Calculated properties

Q: What does r2SCANh+SOC give for BaGa2O4 (P6322)?
A: The calculated lowest direct bandgap is 4.532 eV.

Q: What does DFT (PBEsol) give for AgScSrSe₃ (Cmcm)?
A: The bulk modulus is 54 GPa.

Task: estimate the DFT (PBEsol) result for Cu₂ScYTe₄ (P2/m).
Answer: cell volume per atom 26.0 A^3/atom

Q: What does r2SCAN+D3(BJ) give for YCuSrSe₃ (P2₁/m)?
A: The cell volume per atom is 24.9 A^3/atom.

Task: estimate the HSE12 result for CaZn2Ga2 (Fmmm).
Answer: DOS within ~0.4 eV of EF 0.283 states/eV per atom

Q: What does TASK give for AgNa₂P (Cmcm)?
A: The harmonic mean of the directional hole effective masses is 0.768 m_0.

Q: What does r2SCAN+D3(BJ) give for CO₂ phase I (at 2 GPa) (remark: without LO-TO splitting)?
A: The highest phonon wavenumber at q = 0 (without LO–TO splitting) is 2406 cm^-1.
In the lab, CO2 (alpha-CO2 (cubic), Pa-3) shows a highest zone-centre phonon of 2344 cm⁻¹ (film, 65 K, infrared transmission spectroscopy).

Q: What does PET-OMat-S (machine-learned potential) give for Sc₂SiSe (P4/mmm)?
A: The cell volume per atom is 20.5 A^3/atom.

Task: estimate the r2SCAN meta-GGA result for AuY (P6₃/mmc).
Answer: min. optical phonon freq. at Γ (imag. as negative) 71.49 cm^-1

Q: What does vdW-DF-C09 give for Pb₄SSe₂Te (R3m) (+3% biaxial strain in the (11-20) plane, other dimensions held)?
A: The strain energy per atom is 18.97 meV per atom and the ⟨σ∥⟩ (tension positive) is 2.981 GPa.

Q: What does DFT (PBEsol) give for scheelite WSrO₄ (I4₁/a)?
A: The unit-cell edge length a is 5.405 angstrom, the length of lattice vector c is 11.84 angstrom, the crystallographic density Dx is 6.444 g/cc, the average nearest-neighbor distance is 1.917 angstrom and the shortest W–X distance (X any atom) is 1.789 angstrom.
When WSrO4 (I41/a) is measured, a = 5.4, c = 11.9 Å (tetragonal) and the density is 6.372 g/cm³ (tetragonal, X-ray).

Task: estimate the HSE06 hybrid DFT result for InY₂CaO (P4/mmm).
Answer: elastic constant C33 127.0 GPa, elastic constant C44 61.15 GPa, Poisson's ratio (Voigt–Reuss–Hill average) 0.203, vL (polycrystal) 5.330 km/s, polycrystalline shear wave velocity 3.253 km/s and elastic-constant Debye temperature TD 381.9 K

Q: What does DFT (PBEsol) give for AlTiO₃ (R3̄)?
A: The min. optical phonon freq. at Γ (imag. as negative) is 56.00 cm^-1.

Q: What does mBEEF give for IrMgSb (F4̄3m)?
A: The cell volume per atom is 19.5 A^3/atom.

Task: estimate the MACE-MPA-0+D3(BJ) (machine-learned potential) result for Ga₂AgNaS₂Te₂ (C2) (remark: without LO-TO splitting).
Answer: highest phonon wavenumber at q = 0 (without LO–TO splitting) 328 cm^-1

Task: estimate the SevenNet-l3i5 (machine-learned potential) result for Ba2Mn2Ni2SbAs3 (C2).
Answer: formation enthalpy -0.59 eV/atom